Formula & Symmetry & System & Functional & Remark & Conduction band minimum below the vacuum level [eV] & measured \\
\hline
HgSbSe2S & - & 2D sheet & PBEsol+D3 & - & 4.76 & - \\
alpha-PbO2-type TiO2 (0 0 1) & - & 7.3 Å film & r²SCAN & - & 4.46 & TiO2 (phase not stated): electron affinity = 4.1 eV \\
BiSbSe3 & No. 8 & 2D sheet, 2 layers & optB88-vdW & doubtful & 5.32 & - \\
tetragonal ZrO2 (1 0 0) & - & 5.4 Å film & vdW-DF-cx & - & 2.33 & ZrO2 (phase not stated): electron affinity = 2.5 eV \\
Bi2S3 & No. 166 & 2D sheet, 1 layer & LDA & - & 5.61 & - \\
ordered Ge0.5Si0.5O2 (1 1 0) & No. 20 & 10.0 Å film & LDA & - & 4.62 & - \\
GaAlNAs (11-20) & No. 156 & 5.4 Å film & PBEsol & - & 4.63 & - \\
ordered Hf0.4Zr0.6S2 & No. 12 & 2D sheet, 1 layer & vdW-DF-cx & - & 5.23 & - \\
Mo4Te3SSe4 & - & sheet & HSE06@PBE & doubtful & 3.35 & - \\
GeSi2N4 (1 0 0) & No. 11 & 13.5 Å film & RPBE+D3 & - & 5.72 & - \\
Cs3RbBr2I2 & R-3m & (10-10) surface, 4.5 Å film & PBE & - & 2.46 & - \\
WSSe & No. 156 & 2D sheet, 4 layers & MS2 & doubtful & 3.45 & - \\
KBiS2 (10-10) & No. 166 & 4.8 Å film & PBE+D3 & - & 3.30 & - \\
chalcopyrite CuInSe2 (1 1 0) & - & 6.2 Å film & PBE+D3(BJ) & - & 4.07 & CuInSe2 (I-42d): electron affinity = 4.58 eV \\
Cu3In2AlO6 (1 0 0) & No. 12 & 14.1 Å film & SCAN & - & 5.52 & - \\
cubic TiS2 (0 0 1) & No. 227 & 4.8 Å film & PBE & - & 5.28 & - \\
ordered Mg0.5Zn0.5O (1 0 0) & No. 31 & 6.5 Å film & HSE06@PBE & - & 3.26 & - \\
ordered Hf0.5Ti0.5O2 (1 0 0) & No. 12 & 10.0 Å film & WC & - & 3.82 & - \\
SnPbS2 (1 1 0) & No. 123 & 11.8 Å film & PBEsol & - & 3.30 & - \\
In3AsSb2 (1 0 0) & No. 119 & 4.6 Å film & HSE03 & - & 3.80 & - \\
PbS (10-10) & No. 186 & 7.1 Å film & HSE06 & - & 3.92 & PbS (Fm-3m): electron affinity = 4.6 eV (300 K) \\
monoclinic InSe & No. 12 & 2D sheet, 3 layers & HSE06@PBE & - & 3.78 & InSe (layered, R3m): electron affinity = 4.45 eV (few layers) \\
ordered Hf0.5Zr0.5O2 (1 0 0) & No. 65 & 13.8 Å film & PBE & - & 3.62 & - \\
KLaC2O6 (1 0 0) & No. 31 & 10.2 Å film & PBE+D3(BJ) & - & 2.27 & - \\